ScPdSi (Pnma): theory against experiment

Band gap: expt.: 0 eV (a metal, no gap) | calculated: MS1 0.00 eV; GGA-PBEsol 0.00 eV; r2SCAN+SOC 0.00 eV; r2SCAN meta-GGA 0.00 eV; DFT-LDA 0.00 eV; HSE06 hybrid DFT 0.00 eV; r2SCAN+rVV10 0.00 eV; PBEsol+DMFT 0.00 eV; MS0 0.00 eV
Debye temperature: expt.: 354 K (orthorhombic TiNiSi type, calorimetric, heat capacity) | calculated: r2SCAN meta-GGA 386 K; GGA-PBEsol 409 K; PET-OMAD-S (machine-learned potential) 424.8 K
Superconducting temperature: expt.: 1.7 K (by resistivity and heat capacity, on a polycrystal) | calculated: r2SCAN, by Allen and Dynes formula 3 K; r2SCAN meta-GGA 2.6 K; r2SCAN, by McMillan's formula 2.9 K